Volume: calculated and measured

C12H24Br2FeN24O6 (P-1). Calculations give 9.84 Å³/atom with r²SCAN+rVV10. Measurements give 10.51 Å³/atom (173 K, diffraction).

YB12 (Fm-3m). Calculations give 8.082 Å³/atom with GGA-PBE, 8.08 Å³/atom with r2SCAN meta-GGA and 7.975 Å³/atom with GGA-PBEsol. Experiment gives 8.11 Å³/atom (diffraction).

C2H7K2NO13V2 (P-1). Calculations give 10.88 Å³/atom with r²SCAN+U+rVV10. Measurements give 11.30 Å³/atom (303 K, diffraction).

Eu3Ga2 (C2/c). Calculations give 28.47 Å³/atom with r2SCAN meta-GGA. In the lab it is 30.24 Å³/atom (diffraction).

C4H18N2O9P2Zn (P-1). Calculations give 8.51 Å³/atom with r²SCAN+rVV10. Measurements give 8.90 Å³/atom (295 K, diffraction).

CuCr2S4 (Fd-3m). Calculations give 16.22 Å³/atom with GGA-PBEsol, 17 Å³/atom with r2SCAN meta-GGA and 17.04 Å³/atom with GGA-PBE. In the lab it is 16.91 Å³/atom (diffraction) and 16.86 Å³/atom (diffraction).

GdCuGa3 (I4mm). Calculations give 17.46 Å³/atom with GGA-PBEsol, 17.79 Å³/atom with r2SCAN meta-GGA and 17.56 Å³/atom with r²SCAN+rVV10. Experiment gives 17.87 Å³/atom (293 K, diffraction).

Na2C2 (I41/acd). Calculations give 17.62 Å³/atom with GGA-PBEsol, 17.67 Å³/atom with r2SCAN meta-GGA and 17.99 Å³/atom with GGA-PBE. Experiment gives 18.01 Å³/atom (diffraction), 18.29 Å³/atom (diffraction), 18.12 Å³/atom (diffraction) and 17.13 Å³/atom (diffraction).

AuGa2 (Fm-3m). Calculations give 19.94 Å³/atom with GGA-PBE, 18.78 Å³/atom with GGA-PBEsol and 19.23 Å³/atom with HSE06 hybrid DFT. Experiment gives 18.57 Å³/atom (diffraction).

hexagonal perovskite Ba5Nb4O15. Calculations give 14.3 Å³/atom with HSE06 hybrid DFT, 14.69 Å³/atom with GGA-PBE and 14.3 Å³/atom with PBE0. In the lab it is 14.28 Å³/atom (298 K, diffraction).

Na7Co2O6 (C2/c). Calculations give 14.68 Å³/atom with GGA-PBE, 13.23 Å³/atom with DFT-LDA and 13.93 Å³/atom with r2SCAN meta-GGA. Experiment gives 14.47 Å³/atom (diffraction).

C6H5N2Cl (P-1). Calculations give 10.49 Å³/atom with DFT-LDA, 11.42 Å³/atom with r²SCAN+D4 and 11.4 Å³/atom with r²SCAN+D3(BJ)-ATM. In the lab it is 12.61 Å³/atom (123 K, diffraction).